Simulation summary

When the (100) surface of La3Al2Sn2 (Immm) (8.8 Å film) is calculated with r2SCAN meta-GGA, the density of states within about 0.2 eV of the Fermi energy is 0.856 states/eV per atom. We ran rVV10 on Hf2TeSeH2I2 (Pm) and found that its volume per atom is 22.3 Å³/atom. We ran DFT (PBEsol) on CdCo<sub>2</sub>F<sub>6</sub>(10-11) surface (No. 162) (13.2 Å slab) and found that its electron affinity is 5.10 eV. When U<sub>4</sub>SbPN<sub>4</sub> (No. 65) is calculated with HISS, the magnetic moment per atom is 0.60 μ_B/atom. We ran DFT-LDA on ordered PbSe<sub>0.4</sub>Te<sub>0.6</sub>(100) surface (No. 71) (6.7 Å slab) (remark: doubtful: the cells may differ in a second way, such as a distortion that only some of them made, so their differences needn't come from the stated change) and found that its electron affinity is 4.48 eV. We ran r2SCAN meta-GGA on Ba<sub>3</sub>Al<sub>5</sub> (No. 194) and found that its density of states within about 0.4 eV of the Fermi energy is 0.427 states/eV per atom. We ran MACE-MPA-0 (machine-learned potential) on SrCaGeO4 (Cmcm) and found that its Hill shear modulus is 75.26 GPa, its modulus of elasticity (Hill average) is 189.2 GPa, its maximum zone-centre vibrational frequency of the computational cell is 741.6 1/cm, its mixing enthalpy with respect to I4/mmm Ca<sub>2</sub>GeO<sub>4</sub> and I4/mmm Sr<sub>2</sub>GeO<sub>4</sub> is 14.86 meV atom⁻¹, its Poisson's ratio from the Hill-averaged bulk and shear moduli is 0.257 and its v<sub>L</sub> (polycrystal) is 6.854 km/s. Experiment gives bulk TaTe2 (C2/m) a band gap of 0 eV (metallic, no gap). When a sheet of 1T-TaTe<sub>2</sub> (No. 164) (4 layers thick) is calculated with HSE06+D3(BJ), the calculated energy band gap is 0.00 eV. We ran r2SCAN meta-GGA on Pd4Te (Fdd2) (remark: doubtful: it includes the strain energy of another functional's geometry) and found that its formation energy per atom is -0.18 eV per atom. When Vac<sub>S</sub><sup>0</sup> (site 2 of 5) in ordered MgPb<sub>2</sub>S<sub>2.5</sub>Se<sub>0.5</sub> (No. 25) (pure-element reservoirs, 24-atom supercell) is calculated with DFT (PBEsol), the formation enthalpy is 2.48 eV. When NiAuSnSb(11-20) surface (No. 156) (4.1 Å slab) is calculated with DFT (PBEsol), the surface energy σ is 0.81 J m⁻². We ran r2SCAN meta-GGA on Cd<sub>Ge</sub><sup>0</sup> (next to 6 Cd and 3 Yb) in YbCdGe (No. 157) (calculated in a cell of 27 atoms) and found that its density of states within about 0.4 eV of the Fermi energy is 0.213 states/eV per atom. When B19 MoRh(100) surface (6.6 Å slab) is calculated with DFT (PBEsol), the density of states within about 0.2 eV of the Fermi energy is 1.115 states/eV per atom. We ran MACE-MPA-0 (machine-learned potential) on Zr<sub>3</sub>FeCo<sub>2</sub>Ga<sub>3</sub> (No. 189) and found that its Debye temperature from elastic wave velocities is 348.8 K. We ran DFT (PBEsol) on a (001) film of PtPd<sub>3</sub>Ag<sub>2</sub> (≈8-Å-thick layer with the outermost Ag substituted by Au, indices in the ordered crystal's lattice basis) and found that its density of states within about 0.2 eV of the Fermi energy is 1.263 states/eV per atom. We ran DFT-LDA on IrAlO<sub>4</sub> (No. 14) (remark: doubtful: it includes the strain energy of another functional's geometry) and found that its formation energy per atom is -2.12 eV per atom.